Simulation summary

At the hybrid DFT (HSE06) level, monoclinic BeZnSnGeP4 (C2) shows a lattice parameter along the a axis of 7.638 angstrom, a b lattice parameter of 10.94 angstrom, a c-axis lattice parameter of 5.401 angstrom, a crystallographic density D$_{x}$ of 4.055 g/cm³ and an average distance from each atom to its closest neighbor of 2.282 angstrom.
At the DFT (r2SCAN) level, Co5NiSe8 (F-43m) shows a lattice parameter along the a axis of 9.804 angstrom, a crystallographic density D$_{x}$ of 6.943 g/cm³ and an average distance from each atom to its closest neighbor of 2.290 angstrom.
According to DFT (r2SCAN), ZrV2C (Cmcm) (-2.4% biaxial strain in the (010) plane) has a lattice parameter along the a axis of 3.099 angstrom, a b lattice parameter of 9.429 angstrom, a c-axis lattice parameter of 6.837 angstrom, a crystallographic density D$_{x}$ of 6.819 g/cm³, an average distance from each atom to its closest neighbor of 2.252 angstrom and a shortest C–neighbor distance in the first coordination shell of 2.150 angstrom.
According to DFT (r2SCAN), tetragonal Cu$_{2}$CdGeSe$_{4}$ has a lattice parameter along the a axis of 5.777 angstrom, a c-axis lattice parameter of 11.09 angstrom, a crystallographic density D$_{x}$ of 5.638 g/cm³, an average distance from each atom to its closest neighbor of 2.440 angstrom, a shortest Cu–neighbor distance in the first coordination shell of 2.411 angstrom and a longest center-to-vertex distance in the Cu coordination polyhedron of 2.411 angstrom. Experiment gives it a = 5.747 Å (α, stannite type) and a density of 5.45 g/cm³ (α, stannite type).
At the r2SCAN+rVV10 level, SiSb (No. 160) shows a lattice parameter along the a axis of 3.983 angstrom, a c-axis lattice parameter of 24.77 angstrom, a crystallographic density D$_{x}$ of 4.387 g/cm³ and an average distance from each atom to its closest neighbor of 2.470 angstrom.
At the hybrid DFT (HSE06) level, AuCoO2 (P63/mmc) shows a lattice parameter along the a axis of 2.891 angstrom, a crystallographic density D$_{x}$ of 10.95 g/cm³ and an average distance from each atom to its closest neighbor of 1.955 angstrom.
At the r2SCAN+D3(BJ) level, HfTe$_{2}$ (No. 186) (-1.6% biaxial strain in the (0001) plane) shows a lattice parameter along the a axis of 3.906 angstrom, a c-axis lattice parameter of 13.84 angstrom, a crystallographic density D$_{x}$ of 7.878 g/cm³, an average distance from each atom to its closest neighbor of 2.866 angstrom, a shortest Hf–neighbor distance in the first coordination shell of 2.864 angstrom and a longest center-to-vertex distance in the Hf coordination polyhedron of 2.869 angstrom.
At the r2SCAN+D3(BJ) level, C10H12N2 (P21/c) (at 1 GPa) shows a lattice parameter along the a axis of 4.889 angstrom, a b lattice parameter of 7.038 angstrom, a c-axis lattice parameter of 11.05 angstrom, a crystallographic density D$_{x}$ of 1.407 g/cm³, an average distance from each atom to its closest neighbor of 1.094 angstrom and a shortest H–neighbor distance in the first coordination shell of 1.014 angstrom.
According to hybrid DFT (HSE06), ordered MgS$_{0.25}$Se$_{0.75}$ (No. 38) (+1.2% biaxial strain in the (001) plane) has a lattice parameter along the a axis of 4.201 angstrom, a b lattice parameter of 8.407 angstrom, a c-axis lattice parameter of 11.54 angstrom, a crystallographic density D$_{x}$ of 2.984 g/cm³, an average distance from each atom to its closest neighbor of 2.520 angstrom and a shortest Se–neighbor distance in the first coordination shell of 2.556 angstrom.
At the hybrid DFT (HSE06) level, ordered Sn$_{0.5}$Si$_{0.5}$O$_{2}$ (No. 173) shows a lattice parameter along the a axis of 5.379 angstrom, a c-axis lattice parameter of 9.360 angstrom, a crystallographic density D$_{x}$ of 2.985 g/cm³ and an average distance from each atom to its closest neighbor of 1.663 angstrom.
According to DFT (PBEsol), In$_{2}$GaAs$_{3}$ (No. 12) has a lattice parameter along the a axis of 5.670 angstrom, a b lattice parameter of 5.543 angstrom, a c-axis lattice parameter of 16.64 angstrom, a crystallographic density D$_{x}$ of 6.658 g/cm³, an average distance from each atom to its closest neighbor of 2.659 angstrom and a lattice angle β of the conventional cell of 90.85 degrees.
According to rVV10, C$_{4}$H$_{5}$NO$_{4}$S (No. 2) (remark: doubtful) has a lattice parameter along the a axis of 6.322 angstrom. Measurements on it find a = 6.331, b = 7.472, c = 7.715 Å (150 K, X-ray diffraction, on the paper's own axes).
At the hybrid DFT (HSE06) level, rorisite (CaFCl) (P4/nmm) (+1.2% biaxial strain in the (001) plane) shows a lattice parameter along the a axis of 3.930 angstrom, a c-axis lattice parameter of 6.792 angstrom, a crystallographic density D$_{x}$ of 2.993 g/cm³, an average distance from each atom to its closest neighbor of 2.572 angstrom, a shortest Cl–neighbor distance in the first coordination shell of 2.989 angstrom and a longest center-to-vertex distance in the Cl coordination polyhedron of 3.404 angstrom. When unstrained CaFCl (P4/nmm) is measured, a = 3.89, c = 6.81 Å (X-ray diffraction).
At the DFT (r2SCAN) level, In$_{3}$B$_{2}$SbAs$_{4}$ (No. 44) (-3.6% uniaxial strain along [100]) shows a lattice parameter along the a axis of 3.750 angstrom, a b lattice parameter of 4.015 angstrom, a c-axis lattice parameter of 30.15 angstrom, a crystallographic density D$_{x}$ of 5.762 g/cm³, an average distance from each atom to its closest neighbor of 2.368 angstrom and a shortest In–neighbor distance in the first coordination shell of 2.560 angstrom.
According to hybrid DFT (HSE06), BaAg2GeSSe3 (P1) has a lattice parameter along the a axis of 6.488 angstrom, a b lattice parameter of 6.547 angstrom, a c-axis lattice parameter of 6.549 angstrom, a crystallographic density D$_{x}$ of 5.453 g/cm³ and an average distance from each atom to its closest neighbor of 2.495 angstrom.
At the DFT (r2SCAN) level, fluorite-type PtSn$_{2}$ (+1.5% biaxial strain in the (111) plane) shows a lattice parameter along the a axis of 6.514 angstrom, a crystallographic density D$_{x}$ of 10.40 g/cm³, an average distance from each atom to its closest neighbor of 2.781 angstrom, a shortest Pt–neighbor distance in the first coordination shell of 2.781 angstrom, a longest center-to-vertex distance in the Pt coordination polyhedron of 2.834 angstrom and a relative change in the (111) interplanar spacing of -1.650 %. Experiment gives unstrained PtSn2 (fluorite type, Fm-3m) a = 6.425 Å.
According to HSE06+D3, C$_{6}$H$_{6}$BIO$_{2}$ (No. 2) (at 1.5 GPa) has a lattice parameter along the a axis of 4.745 angstrom, a b lattice parameter of 6.959 angstrom, a c-axis lattice parameter of 10.56 angstrom, a crystallographic density D$_{x}$ of 2.381 g/cm³, an average distance from each atom to its closest neighbor of 1.177 angstrom and a shortest B–neighbor distance in the first coordination shell of 1.362 angstrom. In the lab, C6H6BIO2 (P-1) shows a = 4.913, b = 7.259, c = 11.19 Å (single crystal, 193 K, single-crystal X-ray diffraction, on the paper's own axes).
According to r2SCAN+D3(BJ), ordered MoS$_{0.5}$Se$_{1.5}$ (No. 156) (+1.5% biaxial strain in the (0001) plane) has a lattice parameter along the a axis of 3.317 angstrom, a c-axis lattice parameter of 12.75 angstrom, a crystallographic density D$_{x}$ of 6.302 g/cm³, an average distance from each atom to its closest neighbor of 2.497 angstrom, a shortest Mo–neighbor distance in the first coordination shell of 2.429 angstrom and a longest center-to-vertex distance in the Mo coordination polyhedron of 2.538 angstrom.
At the DFT (r2SCAN) level, AgP$_{3}$O$_{8}$ (No. 12) shows a lattice parameter along the a axis of 7.587 angstrom, a b lattice parameter of 4.847 angstrom, a c-axis lattice parameter of 7.715 angstrom, a crystallographic density D$_{x}$ of 3.854 g/cm³, an average distance from each atom to its closest neighbor of 1.590 angstrom and a lattice angle β of the conventional cell of 93.09 degrees.
According to HSE06+D3, In3Ga5Se5S3 (P3m1) (at 0.5 GPa) has a lattice parameter along the a axis of 3.785 angstrom, a c-axis lattice parameter of 32.41 angstrom, a crystallographic density D$_{x}$ of 4.891 g/cm³, an average distance from each atom to its closest neighbor of 2.474 angstrom, a shortest S–neighbor distance in the first coordination shell of 2.388 angstrom and a longest center-to-vertex distance in the S coordination polyhedron of 2.493 angstrom.
According to DFT (r2SCAN), Cu$_{2}$InSn (No. 59) (started as Pmmn) has a lattice parameter along the a axis of 4.117 angstrom, a b lattice parameter of 5.031 angstrom, a c-axis lattice parameter of 7.133 angstrom, a crystallographic density D$_{x}$ of 8.106 g/cm³, an average distance from each atom to its closest neighbor of 2.592 angstrom and a shortest interatomic distance involving Sn of 2.665 angstrom.
At the DFT (r2SCAN) level, CuZrF$_{6}$ (No. 87) shows a lattice parameter along the a axis of 5.490 angstrom, a c-axis lattice parameter of 8.345 angstrom, a crystallographic density D$_{x}$ of 3.549 g/cm³ and an average distance from each atom to its closest neighbor of 1.950 angstrom.
At the DFT (r2SCAN) level, MoNi$_{5}$Al$_{4}$ (No. 123) (+0.5% biaxial strain in the (001) plane) shows a lattice parameter along the a axis of 2.799 angstrom, a c-axis lattice parameter of 15.28 angstrom, a crystallographic density D$_{x}$ of 6.903 g/cm³, an average distance from each atom to its closest neighbor of 2.479 angstrom, a shortest Ni–neighbor distance in the first coordination shell of 2.451 angstrom and a longest center-to-vertex distance in the Ni coordination polyhedron of 2.955 angstrom.
At the PBE+U level, Li$_{2}$EuSmSi$_{3}$ (No. 63) shows a lattice parameter along the a axis of 4.407 angstrom, a b lattice parameter of 18.82 angstrom and a c-axis lattice parameter of 6.823 angstrom.
At the r2SCAN+rVV10 level, Na$_{2}$OsCl$_{6}$ (No. 148) (-0.5% biaxial strain in the (0001) plane) (remark: doubtful) shows a lattice parameter along the a axis of 6.639 angstrom and a c-axis lattice parameter of 16.48 angstrom.
According to DFT (r2SCAN), VCo$_{3}$B$_{2}$ (No. 191) has a lattice parameter along the a axis of 4.737 angstrom, a c-axis lattice parameter of 2.874 angstrom, a crystallographic density D$_{x}$ of 7.415 g/cm³ and an average distance from each atom to its closest neighbor of 2.109 angstrom.
According to r2SCAN+D3(BJ), Hf3Te2 (I4/mmm) has a lattice parameter along the a axis of 3.678 angstrom, a c-axis lattice parameter of 18.19 angstrom, a crystallographic density D$_{x}$ of 10.67 g/cm³, an average distance from each atom to its closest neighbor of 2.933 angstrom, a shortest Te–neighbor distance in the first coordination shell of 2.911 angstrom and a longest center-to-vertex distance in the Te coordination polyhedron of 3.024 angstrom. As measured, it has a = 3.684, c = 17.901 Å (cell quoted from ICSD entry 75936).
According to DFT (r2SCAN), chalcopyrite CuGaTe$_{2}$ has a lattice parameter along the a axis of 6.032 angstrom, a c-axis lattice parameter of 12.02 angstrom, a crystallographic density D$_{x}$ of 5.901 g/cm³ and an average distance from each atom to its closest neighbor of 2.590 angstrom. Experimentally, CuGaTe2 (I-42d) has a = 6 Å (chalcopyrite, 300 K) and a density of 5.99 g/cm³ (chalcopyrite).
At the DFT (r2SCAN) level, TaCo2Ni (I-4m2) shows a lattice parameter along the a axis of 3.642 angstrom, a c-axis lattice parameter of 7.318 angstrom, a crystallographic density D$_{x}$ of 12.23 g/cm³, an average distance from each atom to its closest neighbor of 2.575 angstrom, a shortest Ta–neighbor distance in the first coordination shell of 2.575 angstrom and a longest center-to-vertex distance in the Ta coordination polyhedron of 2.581 angstrom.
At the hybrid DFT (HSE06) level, CaFeOSe (No. 4) shows a lattice parameter along the a axis of 3.898 angstrom, a b lattice parameter of 5.947 angstrom, a c-axis lattice parameter of 6.932 angstrom, a crystallographic density D$_{x}$ of 4.112 g/cm³, an average distance from each atom to its closest neighbor of 2.185 angstrom and a lattice angle β of the conventional cell of 106.3 degrees.
According to DFT (PBEsol), TiCo$_{3}$Al$_{2}$ (No. 123) has a lattice parameter along the a axis of 2.898 angstrom, a c-axis lattice parameter of 8.400 angstrom, a crystallographic density D$_{x}$ of 6.557 g/cm³ and an average distance from each atom to its closest neighbor of 2.471 angstrom.
At the DFT (r2SCAN) level, Ti$_{2}$AlN MAX phase (+0.8% uniaxial strain along [0001]) shows a lattice parameter along the a axis of 2.976 angstrom, a c-axis lattice parameter of 13.72 angstrom, a crystallographic density D$_{x}$ of 4.316 g/cm³, an average distance from each atom to its closest neighbor of 2.270 angstrom, a shortest Ti–neighbor distance in the first coordination shell of 2.082 angstrom and a longest center-to-vertex distance in the Ti coordination polyhedron of 2.082 angstrom. Measurements on unstrained Ti2AlN (H phase, hexagonal, P63/mmc) find a = 2.994, c = 13.61 Å. Measurements on unstrained Ti2AlN (P63/mmc) find a density of 4.3 g/cm³.